Simulation summary

| Formula | Space group | Case | lab value | Functional | Remark | Result |
|---|---|---|---|---|---|---|
| Ga2 Sn1 Tc1 | P4_2/mnm | - | - | r2SCAN+rVV10 | - | crystal density 7.61 g/cm³; E_hull (compound itself excluded from the hull) 70 meV/atom; E_coh 4.18 eV per atom |
| manganese germanium diphosphide | I-42d | temperature: 300 | - | Boltzmann equation in r2SCAN | - | mean relative phonon linewidth at 300 K (BTE, r2SCAN) 0.79 %; relative coherence contribution to the lattice thermal conductivity at 300 K (BTE, r2SCAN) 1.22 % |
| O6 Sr1 W2 | C2/m | - | - | r2SCAN+U | without scattering by spins | lattice thermal conductivity along the a axis at 300 K from the Boltzmann transport equation with r2SCAN+U 5.17 W/m·K; b-axis κL at 300 K from the phonon BTE with r2SCAN+U 5.79 W/m·K; lattice thermal conductivity along the c axis at 300 K (BTE, r2SCAN+U) 3.03 W/m·K; lattice thermal conductivity along the most conductive direction at 300 K (BTE, r2SCAN+U) 5.79 W/m·K; orientation-averaged κph at 300 K with all elements monoisotopic (Boltzmann transport, r2SCAN with a Hubbard U correction) 4.69 W/m·K |
| cobalt monogermanide | P6/mmm | - | - | r2SCAN | - | formation energy per atom -0.06 eV per atom |
| 2H-molybdenum ditelluride | P6_3/mmc | temperature: 300 | thermal conductivity = 2.5 W/(m K) (single crystal, along c, 300 K, TDTR) | Boltzmann equation in r2SCAN+rVV10 | - | direction-averaged lattice thermal conductivity κL at 300 K from dispersion-corrected r2SCAN 18.05 W/m·K; worst-direction phonon thermal conductivity kph at 300 K (Boltzmann transport, r2SCAN) 2.31 W/m·K; lattice thermal conductivity anisotropy ratio κ_max/κ_min at 300 K (BTE, r2SCAN) 11.20; mean relative phonon linewidth at 300 K (BTE, r2SCAN) 0.39 %; relative coherence contribution to the lattice thermal conductivity at 300 K (BTE, r2SCAN) 0.13 % |
| titanium(III) oxyfluoride | P2_1/c | (100) face | - | r2SCAN+rVV10 | - | vacuum work function 3.11 eV |
| Ge1 Ni2 Te3 | P2_1 | - | - | r2SCAN+rVV10 | - | shear modulus of elasticity 51 GPa; modulus of elasticity in tension 128 GPa |
| La2 O6 Ti1 V1 | P2_1/c | start: r²SCAN | - | DFT (r2SCAN) | - | band gap of the r2SCAN starting point for G0W0 0.66 eV |
| Ni1 Rh2 Y3 | P-3m1 | - | - | r2SCAN | - | crystal density 7.44 g/cm³; E_hull (compound itself excluded from the hull) 25 meV/atom; E_coh 5.33 eV per atom; N(EF) 0.59 per eV per atom |
| Ba2 Nb1 O6 Ta1 | Fm-3m | - | - | r2SCAN | - | average volume per atom 13.8 Å^3/atom |
| yttrium orthoferrite | R3c | - | - | r2SCAN+U | - | largest d33 over all crystal orientations 21.7 pC/N; maximum longitudinal piezoelectric stress coefficient 3.11 C/m²; maximum effective transverse piezoelectric coefficient e31,f 0.90 C/m²; piezoelectric d coefficient for hydrostatic loading 16.9 pC/N; minimum principal strain per unit electric field along the polar axis -2.4 pC/N; maximum shear-mode piezoelectric charge coefficient 17.5 pC/N |
| fluorite titanium dioxide | - | - | TiO2 (rutile, P42/mnm): shear modulus = 110 GPa (298 K), Young's modulus = 283 GPa (ceramic) | r2SCAN | - | shear modulus of elasticity 97 GPa; modulus of elasticity in tension 260 GPa |